Q: What does a learned potential, harmonic, on a structure that the potential relaxed and DFT didn't give for BaTaBO5 [Pm]?
A: The minimum optical mode frequency at Γ from a machine-learning force field (MLFF, imaginary modes negative) is 66 cm⁻¹, the ML-potential frequency of the top Gamma-point phonon excluding the LO shift is 1344 cm⁻¹, the lowest phonon frequency at cell-doubling wavevectors from a machine-learning potential (negative if imaginary) is -34 cm⁻¹, the imaginary soft-mode frequency from an ML potential (most negative value, 0 if none) is -34 cm⁻¹ and the maximum phonon frequency (machine-learning potential) is 1474 cm⁻¹.

Task: estimate the a learned potential, harmonic, on a structure that the potential relaxed and DFT didn't result for Ta3W2B5 [C2/c].
Answer: minimum optical mode frequency at Γ from a machine-learning force field (MLFF, imaginary modes negative) 137 cm⁻¹, ML-potential frequency of the top Gamma-point phonon excluding the LO shift 683 cm⁻¹, lowest phonon frequency at cell-doubling wavevectors from a machine-learning potential (negative if imaginary) 82 cm⁻¹, imaginary soft-mode frequency from an ML potential (most negative value, 0 if none) 0 cm⁻¹, maximum phonon frequency (machine-learning potential) 689 cm⁻¹ and first moment of the normalised phonon DOS from a machine-learned potential 370 cm⁻¹

Q: What does a learned potential, harmonic, on a structure that the potential relaxed and DFT didn't give for Zr₁₁Al₇ [P-31m, #162]?
A: The minimum optical mode frequency at Γ from a machine-learning force field (MLFF, imaginary modes negative) is 80 cm⁻¹, the ML-potential frequency of the top Gamma-point phonon excluding the LO shift is 305 cm⁻¹, the lowest phonon frequency at cell-doubling wavevectors from a machine-learning potential (negative if imaginary) is 52 cm⁻¹, the imaginary soft-mode frequency from an ML potential (most negative value, 0 if none) is 0 cm⁻¹, the maximum phonon frequency (machine-learning potential) is 308 cm⁻¹ and the first moment of the normalised phonon DOS from a machine-learned potential is 191 cm⁻¹.

Q: What does a learned potential, harmonic, on a structure that the potential relaxed and DFT didn't give for AlNSO₅F₂ [C2/m, #12]?
A: The minimum optical mode frequency at Γ from a machine-learning force field (MLFF, imaginary modes negative) is -11 cm⁻¹, the ML-potential frequency of the top Gamma-point phonon excluding the LO shift is 2356 cm⁻¹, the lowest phonon frequency at cell-doubling wavevectors from a machine-learning potential (negative if imaginary) is -45 cm⁻¹, the imaginary soft-mode frequency from an ML potential (most negative value, 0 if none) is -55 cm⁻¹ and the maximum phonon frequency (machine-learning potential) is 2360 cm⁻¹.

Task: estimate the a learned potential, harmonic, on a structure that the potential relaxed and DFT didn't result for Ba2LaGaTe2Se3 [Ima2].
Answer: minimum optical mode frequency at Γ from a machine-learning force field (MLFF, imaginary modes negative) 27 cm⁻¹, ML-potential frequency of the top Gamma-point phonon excluding the LO shift 264 cm⁻¹, lowest phonon frequency at cell-doubling wavevectors from a machine-learning potential (negative if imaginary) -18 cm⁻¹, imaginary soft-mode frequency from an ML potential (most negative value, 0 if none) -18 cm⁻¹ and maximum phonon frequency (machine-learning potential) 282 cm⁻¹

Q: What does a learned potential, harmonic, on a structure that the potential relaxed and DFT didn't give for BeO₂ [P-6m2, #187]?
A: The minimum optical mode frequency at Γ from a machine-learning force field (MLFF, imaginary modes negative) is 243 cm⁻¹, the ML-potential frequency of the top Gamma-point phonon excluding the LO shift is 1147 cm⁻¹, the lowest phonon frequency at cell-doubling wavevectors from a machine-learning potential (negative if imaginary) is -228 cm⁻¹, the imaginary soft-mode frequency from an ML potential (most negative value, 0 if none) is -244 cm⁻¹ and the maximum phonon frequency (machine-learning potential) is 1154 cm⁻¹.

Q: What does a learned potential, harmonic, on a structure that the potential relaxed and DFT didn't give for Al₂TeO₆ [P4₂/mnm, #136]?
A: The minimum optical mode frequency at Γ from a machine-learning force field (MLFF, imaginary modes negative) is 157 cm⁻¹, the ML-potential frequency of the top Gamma-point phonon excluding the LO shift is 863 cm⁻¹, the lowest phonon frequency at cell-doubling wavevectors from a machine-learning potential (negative if imaginary) is 100 cm⁻¹, the imaginary soft-mode frequency from an ML potential (most negative value, 0 if none) is 0 cm⁻¹, the maximum phonon frequency (machine-learning potential) is 927 cm⁻¹ and the first moment of the normalised phonon DOS from a machine-learned potential is 491 cm⁻¹.

Q: What does a learned potential, harmonic, on a structure that the potential relaxed and DFT didn't give for Li₆Mg₃CrGe₂O₁₂ [P1, #1]?
A: The minimum optical mode frequency at Γ from a machine-learning force field (MLFF, imaginary modes negative) is 106 cm⁻¹, the ML-potential frequency of the top Gamma-point phonon excluding the LO shift is 819 cm⁻¹, the lowest phonon frequency at cell-doubling wavevectors from a machine-learning potential (negative if imaginary) is 56 cm⁻¹, the imaginary soft-mode frequency from an ML potential (most negative value, 0 if none) is 0 cm⁻¹, the maximum phonon frequency (machine-learning potential) is 841 cm⁻¹ and the first moment of the normalised phonon DOS from a machine-learned potential is 423 cm⁻¹.

Q: What does a learned potential, harmonic, on a structure that the potential relaxed and DFT didn't give for AgBe₂InTe₄ [Pc, #7]?
A: The minimum optical mode frequency at Γ from a machine-learning force field (MLFF, imaginary modes negative) is 37 cm⁻¹, the ML-potential frequency of the top Gamma-point phonon excluding the LO shift is 490 cm⁻¹, the lowest phonon frequency at cell-doubling wavevectors from a machine-learning potential (negative if imaginary) is 33 cm⁻¹, the imaginary soft-mode frequency from an ML potential (most negative value, 0 if none) is 0 cm⁻¹, the maximum phonon frequency (machine-learning potential) is 500 cm⁻¹ and the first moment of the normalised phonon DOS from a machine-learned potential is 194 cm⁻¹.

Q: What does a learned potential, harmonic, on a structure that the potential relaxed and DFT didn't give for CaSO₄ [I4₁/amd, #141]?
A: The minimum optical mode frequency at Γ from a machine-learning force field (MLFF, imaginary modes negative) is 87 cm⁻¹, the ML-potential frequency of the top Gamma-point phonon excluding the LO shift is 1177 cm⁻¹, the lowest phonon frequency at cell-doubling wavevectors from a machine-learning potential (negative if imaginary) is 61 cm⁻¹, the imaginary soft-mode frequency from an ML potential (most negative value, 0 if none) is 0 cm⁻¹, the maximum phonon frequency (machine-learning potential) is 1287 cm⁻¹ and the first moment of the normalised phonon DOS from a machine-learned potential is 509 cm⁻¹.
Measurements on CaSO4 (Cmcm) find a highest zone-centre phonon of 1160 cm⁻¹ (Raman).

Task: estimate the a learned potential, harmonic, on a structure that the potential relaxed and DFT didn't result for LiPd₂ [R-3m, #166].
Answer: minimum optical mode frequency at Γ from a machine-learning force field (MLFF, imaginary modes negative) 70 cm⁻¹, ML-potential frequency of the top Gamma-point phonon excluding the LO shift 429 cm⁻¹, lowest phonon frequency at cell-doubling wavevectors from a machine-learning potential (negative if imaginary) 33 cm⁻¹, imaginary soft-mode frequency from an ML potential (most negative value, 0 if none) 0 cm⁻¹, maximum phonon frequency (machine-learning potential) 452 cm⁻¹ and first moment of the normalised phonon DOS from a machine-learned potential 210 cm⁻¹

Task: estimate the a learned potential, harmonic, on a structure that the potential relaxed and DFT didn't result for HfZr₂TiIrPt₃ [Cm, #8].
Answer: minimum optical mode frequency at Γ from a machine-learning force field (MLFF, imaginary modes negative) -8 cm⁻¹, ML-potential frequency of the top Gamma-point phonon excluding the LO shift 229 cm⁻¹, lowest phonon frequency at cell-doubling wavevectors from a machine-learning potential (negative if imaginary) -14 cm⁻¹, imaginary soft-mode frequency from an ML potential (most negative value, 0 if none) -14 cm⁻¹ and maximum phonon frequency (machine-learning potential) 238 cm⁻¹